crystal	symmetry	method	formation energy [eV/atom]	experiment
AcBi3S6	P21/m	r2SCAN+rVV10	-1.0	-
orthorhombic SrGe2	-	DFT-r2SCAN	-0.6	-
Ba8As5H	I-4	DFT-r2SCAN	-1.3	-
MnCo7	Fm-3m	DFT-r2SCAN	0.0	-
Ho3ScO6	Ia-3	r2SCAN+rVV10	-3.9	-
NiSb3	Im-3	DFT-r2SCAN	-0.1	-
KMgBO3	P213	DFT-r2SCAN	-2.6	-
Ba2NdRuO6	C2/m	DFT-r2SCAN	-2.7	-
Ti5Hg2C3	R-3m	DFT-r2SCAN	-0.8	-
As16S17	P2	HSE06+D3	-0.1	-
SiSe2	P21/c	r2SCAN+rVV10	-0.5	SiSe2 (Ibam): formation enthalpy -180 kJ/mol, or -0.61 eV/atom (298 K, thermochemical tables)
Ta3Nb2B6	Cmmm	DFT-r2SCAN	-0.8	-
FeAl3Si2	Pbcn	DFT-PBEsol	-0.3	-
Zr2Ni3Ga5	Cmc21	DFT-r2SCAN	-0.6	-
Nb4O5	P42/nmc	DFT-PBEsol	-2.3	-
SmAu3Al7	R-3c	DFT-r2SCAN	-0.6	-
NaSrP	P-62m	DFT-r2SCAN	-1.0	-
SiO2	C2/m	DFT-r2SCAN	-3.0	SiO2 (phase not stated): formation enthalpy -217.5 kcal/mol (298 K, rotating bomb calorimetry)
ordered CoGa0.5Al0.5	Fm-3m	DFT-r2SCAN	-0.4	-
AgMg2AlSe4	Pmn21	DFT-r2SCAN	-1.1	-
Fe3NiSi	P213	DFT-r2SCAN	-0.3	-
TiSnSb	Fddd	DFT-PBEsol	-0.4	-
HfMoN2	P4/mmm	DFT-r2SCAN	-1.1	-
orthorhombic BaSi2	-	DFT-r2SCAN	-0.5	formation enthalpy -140 kJ/mol (powder, Knudsen effusion vapour pressures)